Volume: calculated and measured

C20H14N2O8 (P-1). Calculations give 9.794 Å³/atom with optPBE-vdW, 9.518 Å³/atom with SevenNet-l3i5+D3(BJ) (machine-learned potential), 9.53 Å³/atom with rVV10, 9.457 Å³/atom with r2SCAN+D4, 9.78 Å³/atom with HSE06+D3(BJ), 9.4 Å³/atom with r2SCAN+D3(BJ) and 9.26 Å³/atom with r2SCAN+rVV10. In the lab it is 9.84 Å³/atom (296 K, diffraction).

Al5O6(BO3) (Cmc21). Calculations give 11.07 Å³/atom with B3LYP, 11.05 Å³/atom with the RPA on the volume (on r2SCAN's orbitals), 10.92 Å³/atom with r²SCAN, 10.87 Å³/atom with r2SCAN+rVV10 and 10.91 Å³/atom with HSE. In the lab it is 10.91 Å³/atom (diffraction).

Hf5Ga3 (P63/mcm). Calculations give 19.84 Å³/atom with SevenNet-0 (machine-learned potential), 18.99 Å³/atom with GGA-PBEsol, 19.29 Å³/atom with r2SCAN+rVV10, 19.1 Å³/atom with PET-OMAD-S (machine-learned potential), 19.55 Å³/atom with PET-MAD-S 1.6 (machine-learned potential), 19.79 Å³/atom with GGA-PBE, 19.28 Å³/atom with optB86b-vdW and 19.41 Å³/atom with r²SCAN. Measurements give 19.48 Å³/atom (diffraction).

stronalsite (Na2SrAl4Si4O16). Calculations give 12.88 Å³/atom with r²SCAN. In the lab it is 12.84 Å³/atom (diffraction).

Ba7Fe6S14 (C2/c). Calculations give 25.28 Å³/atom with r2SCAN+rVV10. Experiment gives 25.48 Å³/atom (diffraction).

MgZr(PO4)2·4H2O (P-1). Calculations give 9.56 Å³/atom with r2SCAN+rVV10, 9.82 Å³/atom with r²SCAN and 9.85 Å³/atom with the RPA on the volume (on r2SCAN's orbitals). Experiment gives 9.85 Å³/atom (diffraction).

paulmooreite (Pb2As2O5). Calculations give 17.76 Å³/atom with r²SCAN. Experiment gives 17.26 Å³/atom (diffraction).

CsAg7S4 (P4/n). Calculations give 22.16 Å³/atom with r²SCAN. Measurements give 21.84 Å³/atom (diffraction) and 21.90 Å³/atom (296 K, diffraction).

GdMgAu (P-62m). Calculations give 23.55 Å³/atom with GGA-PBE, 22.78 Å³/atom with r2SCAN+rVV10 and 23.07 Å³/atom with r²SCAN. Experiment gives 22.72 Å³/atom (diffraction).

KBC4O8 (Cmcm). Calculations give 13.22 Å³/atom with r²SCAN. Measurements give 13.28 Å³/atom (295 K, diffraction).

C5H6N3Br (P-1). Calculations give 10.73 Å³/atom with r2SCAN+rVV10. Experiment gives 11.47 Å³/atom (293 K, diffraction).

GdFeO3-type CsEuBr3. Calculations give 42.14 Å³/atom with PBE+U, 41.54 Å³/atom with GGA-PBE and 40.43 Å³/atom with r²SCAN. In the lab it is 40.32 Å³/atom (299 K, diffraction).